compound	space group	system	theory	remark	result	measured
trigonal Mg3O2Se	P-3m1	-	HSEsol	-	computed electronic band gap 0.00 eV	-
trigonal ordered GaTe0.25Se0.5S0.25	P3m1	-1% uniaxial strain along [11-20]	PBE0@PBE	-	computed direct gap Eg,dir 1.639 eV	-
hexagonal Li3Bi (trilithium bismuthide)	P6_3/mmc	-	DFT-PBEsol	-	volume per atom 20.8 Å3/atom	-
rhombohedral ordered Ge1.5Si1.5N4	R3	-	PET-OMAD-S (machine-learned potential)	-	K0 223 GPa	-
Si2GeO6	C222	+0.8% biaxial strain in the (001) plane	DFT-PBEsol	-	volume per atom 14.7 Å3/atom	-
TiSSe	-	sheet	DFT-PBEsol	doubtful	E_vac − EF 5.50 eV	-
orthorhombic ordered YSc1.5AlIn0.5N4	Pmm2	-	HSE06+D3(BJ)-ATM	-	computed electronic band gap 1.74 eV	-
tetragonal Au2Mg	I4/mmm	-	DFT-PBEsol	-	C13 109.2 GPa; C33 175.9 GPa; C44 52.35 GPa; Voigt-Reuss-Hill Poisson ratio ν_VRH 0.417	-
cubic OsO3 (osmium(VI) oxide)	Pm-3m	-	DFT (LDA)	-	volume per atom 12.7 Å3/atom	-
anatase TiO2	I41/amd	-	SCAN	-	volume per atom 11.4 Å3/atom	volume 11.17 Å³/atom (diffraction)
1T-hafnium(IV) selenide	P-3m1	-0.5% uniaxial strain along [11-20]	rev-vdW-DF2	-	strain energy 0.233 meV atom⁻¹; longitudinal stress in uniaxial tension (+) or compression (−) -0.603 GPa	-
cubic Mg4Al6O12S	I-43m	on the lattice of Cd4Al6O12S	PBE0@PBE	-	computed direct gap Eg,dir 5.014 eV	-
monoclinic VCl2 (vanadium dichloride)	C2/m	-1% biaxial strain in the (001) plane	PBE+D3(BJ)	doubtful	hole eff. mass (directional harmonic avg.) 2.410 m_e	-
NbTaV2Si4	Pmmm	at 4 GPa	DFT-PBEsol	-	volume per atom 13.8 Å3/atom	-
tetragonal W7Nb	P-4m2	-	DFT (LDA)	doubtful	DOS within ~0.2 eV of EF 0.450 states/eV per atom	-
tetragonal MgSnS2	P4mm	-	rev-vdW-DF2	doubtful: the cell is unstable against strain in DFT	C11 11.53 GPa; C12 143.2 GPa; C13 4.74 GPa; C33 24.04 GPa; C44 0.94 GPa	-